Sc3InAl2N6 (P4mm) / rSCAN / computed energy gap 0.8 eV
SnGe (F-43m) / GFN1-xTB (tight binding) / compression modulus 65 GPa
Co<sub>2</sub>AgCu<sub>2</sub> (R-3m), under biaxial strain of +1.2% in the (0001) plane / PBE / mean atomic volume 13 Å³/atom
AlWN<sub>2</sub> (P-6m2) / r2SCAN / average DOS within approximately ±0.4 eV of the Fermi level 0.345 states/eV per atom
Sc<sub>2</sub>Ge<sub>2</sub>Te<sub>5</sub> (P-3m1), ordered P-3m1 structure with 0% unlike-atom pairs / rev-vdW-DF2 / heat of formation -0.6 eV atom⁻¹
GaAl2AsSb2 (P3m1), +2% biaxial strain in the (11-20) plane / PET-MAD-S 1.6 (machine-learned potential) / mean atomic volume 28 Å³/atom
Fe<sub>2</sub>Co<sub>5</sub>Ni<sub>3</sub> (P3m1) / PBEsol / computed energy gap 0.0 eV
SbI<sub>3</sub> (antimony triiodide) (P6<sub>3</sub>), ε_[11-20] = -2.4%, uniaxial / rev-vdW-DF2 / computed smallest direct gap 1.390 eV; vs expt.: unstrained SbI3 (R-3): band gap 2.3 eV
ordered GaP<sub>0.5</sub>As<sub>0.5</sub> (P3m1), under biaxial strain of +3% in the (0001) plane / GW (G₀W₀@PBE) / computed energy gap 0.9 eV; vs expt.: unstrained GaP0.5As0.5 (alloy, F-43m): band gap 2.0 eV (300 K)
Hf<sub>2</sub>CoNi<sub>3</sub>Si<sub>4</sub> (C222) / SevenNet-0 (machine-learned potential) / compression modulus 173 GPa
KBiHf<sub>2</sub>O<sub>6</sub> (Amm2), at 15 GPa / HSE06@PBE / computed energy gap 5.4 eV
Ni<sub>2</sub>Cu (I4/mmm) / LDA / computed energy gap 0.0 eV
Sr<sub>3</sub>AsSb (Pm-3m), at 0.5 GPa / PBEsol+D3(BJ) (remark: doubtful: the gap is so narrow that the bands may be inverted) / electron effective mass 0.03 m_e
In<sub>2</sub>GaAlN<sub>4</sub> (P3m1), ordered P3m1 structure with 40% unlike-atom pairs / PET-OMat-S (machine-learned potential) / mean atomic volume 14 Å³/atom
YScN<sub>2</sub> (Imma) / PBEsol / computed energy gap 0.0 eV
ZrVW (Imma), -1.5% biaxial strain in the (001) plane / PET-MAD-S 1.6 (machine-learned potential) / energy relative to the unstrained structure 5.782 meV atom⁻¹ / average in-plane stress (tensile positive) -3.605 GPa
rocksalt neodymium monosulfide, under biaxial strain of +1% in the (001) plane / PET-OMat-S (machine-learned potential) / energy relative to the unstrained structure 3.179 meV atom⁻¹ / average in-plane stress (tensile positive) 2.075 GPa
PbGe (F-43m) / LDA / compression modulus 47 GPa
TiZn<sub>2</sub> (Fd-3m), relaxed from the R32 structure / PBE / total magnetic moment per atom 0.4 Bohr magnetons per atom
MoRe (Pm-3m) / PBE / compression modulus 307 GPa
In<sub>5</sub>ScN<sub>6</sub> (P31m) / PBEsol / mean atomic volume 15 Å³/atom
rocksalt hafnium mononitride (Fm-3m) / PBE / average DOS within approximately ±0.2 eV of the Fermi level 0.302 states/eV per atom / ⟨v<sub>F</sub>⟩ 10.97 10⁵ m/s
Sr2TiSnO6 (P4/mmm) / PBE / computed smallest direct gap 2.810 eV
CrSeO<sub>4</sub> (C2/c), in the PdSeO<sub>4</sub> lattice / revPBE / computed energy gap 0.3 eV
ordered Zr<sub>0.5</sub>Hf<sub>0.5</sub>Se<sub>2</sub> (P4/mmm) / PBEsol (remark: doubtful) / average DOS within approximately ±0.2 eV of the Fermi level 0.346 states/eV per atom
ZrSe2 (Fm-3m) / r²SCAN+rVV10 / mean atomic volume 24 Å³/atom
ordered IrSi<sub>0.25</sub>Ge<sub>0.75</sub> (R3) / r2SCAN / shear modulus (VRH average) 65.51 GPa / VRH Young's modulus 179.5 GPa / C<sub>11</sub> 307.0 GPa / C<sub>12</sub> 185.9 GPa / C<sub>13</sub> 190.9 GPa / C<sub>33</sub> 328.0 GPa
Cs<sub>2</sub>VPbI<sub>6</sub> (Fm-3m) / PBEsol / shear modulus (VRH average) 10.02 GPa / VRH Young's modulus 26.07 GPa / C<sub>11</sub> 47.53 GPa / C<sub>12</sub> 8.96 GPa / C<sub>44</sub> 6.26 GPa / largest atomic spin magnetic moment 2.566 μ_B
Al3InP4 (Amm2), +0.75% uniaxial strain along [100] / PBE / energy relative to the unstrained structure 0.417 meV atom⁻¹ / uniaxial stress σ (positive in tension) 0.823 GPa
epsilon-Cu<sub>3</sub>Sn (Pmmn), under biaxial strain of +2.4% in the (001) plane / PBEsol / lattice parameter a 4.366 Å / unit cell dimension b 5.574 Å / c lattice constant 4.624 Å / density ρ 9.130 g cm⁻³ / ⟨d<sub>NN</sub>⟩ 2.596 Å / minimum distance from Sn to its nearest neighbors 2.683 Å; vs expt.: Cu3Sn (Pmmn): a = 4.32, b = 5.49, c = 4.74 Å (diffraction, on the paper's own axes); unstrained Cu3Sn (orthorhombic Cu3Ti type, Pmmn): density 8.9 g/cm³
CaMg<sub>14</sub>Nb (P-6m2) / rev-vdW-DF2 / computed energy gap 0.0 eV
Ga<sub>2</sub>AlInS<sub>6</sub> (Cm) / SevenNet-l3i5 (machine-learned potential) / shear modulus (VRH average) 16.20 GPa / VRH Young's modulus 40.14 GPa / VRH Poisson's ratio 0.239 / longitudinal wave speed c<sub>L</sub> in a polycrystal 3.665 km s⁻¹ / polycrystalline shear wave velocity 2.147 km s⁻¹ / θ<sub>D</sub>^el 251.5 K